Within HSE, a neutral Si-on-Ge antisite (site 1 of 2) in SiGe5N8 (I-4) (28-atom cell) is found to have a computed largest gap near E$_F$ of 3.672 eV and a computed electronic gap between occupied and empty levels of 3.672 eV. wurtzite zinc telluride (10-10) (P6$_3$mc) (3.8 Å thin film) was studied in GLLB-SC, where its computed minimum vertical band gap equals 3.399 eV. When ZnTe (P63mc) is measured, the band gap is 2.3 eV (nanostructure, micro-photoluminescence of single nanowires at room temperature). Within HSE06@PBE, the (010) surface of orthorhombic Ag2SO4 (Fddd) (11.3 Å film) is found to have a valence band maximum below the vacuum level of 7.55 eV. Al$_3$Ga$_3$As$_2$PSb$_3$ (10-10) (P31m) (12.5 Å thin film) was studied in PBE+D3, where its electron affinity equals 3.98 eV. Within PET-OMat-S (machine-learned potential), VNbTiWO$_8$ (Pm) is found to have an incompressibility of 187 GPa. The (11-20) surface plane of LaYO$_3$ (lanthanum yttriate) (P3m1) (5.7 Å thin film) was studied in GGA-PBE, where its electron affinity equals 1.36 eV. Mg substituting for In in PtIn2 (Fm-3m) (25% Mg) was studied in GGA-PBEsol, where its density of states N(E) averaged over approximately E$_F$ ± 0.4 eV equals 0.395 states/eV per atom. Ta at the Zr position (Ta$_\text{Zr}$) in vacancy-ordered double perovskite cesium hexaiodozirconate (1/4 substitution) was studied in PBEsol0 (remark: doubtful: the cells may be in different spin or electronic states, so their differences needn't come from the stated change), where its computed largest gap near E$_F$ equals 1.960 eV. Within MS2, fcc zirconium (001) (8.9 Å thin film) is found to have a density of states N(E) averaged over approximately E$_F$ ± 0.2 eV of 1.946 states/eV per atom. Within HSE06@PBE, LaSi$_2$NbO$_8$ (100) (I-4m2) (10.3 Å thin film) is found to have a computed minimum vertical band gap of 4.453 eV. Within PBE+D3(BJ), GaScS$_3$ (P3m1) is found to have a ΔE$_f$ of -1.41 eV atom⁻¹. monoclinic AlGaO$_3$ (001) (C2/m) (11.1 Å thin film) was studied in DFT-LDA, where its valence band maximum below the vacuum level equals 6.99 eV. Within r²SCAN, ordered AlP$_{0.25}$As$_{0.5}$Sb$_{0.25}$ (P-42m) is found to have a computed largest gap near E$_F$ of 0.983 eV and a computed electronic gap between occupied and empty levels of 0.983 eV. A neutral Co vacancy (Vac$_\text{Co}$) (next to 8 Si) in V$_2$Co$_3$Si$_4$ (P-3m1) (supercell size: 36 atoms, reference: pure elements) was studied in r²SCAN (remark: doubtful: it includes the strain energy of another functional's geometry), where its defect formation enthalpy ΔH$_f$ equals 2.69 eV. Within GGA-PBE, 9R-zinc monosulfide is found to have a computed minimum vertical band gap of 2.195 eV. When ZnS (β, F-43m) is measured, the band gap is 3.6 eV (0 K). NaCl-type lutetium(III) nitride (001) (11.9 Å thin film) was studied in RPBE, where its surface energy per unit area equals 1.12 J/m^2.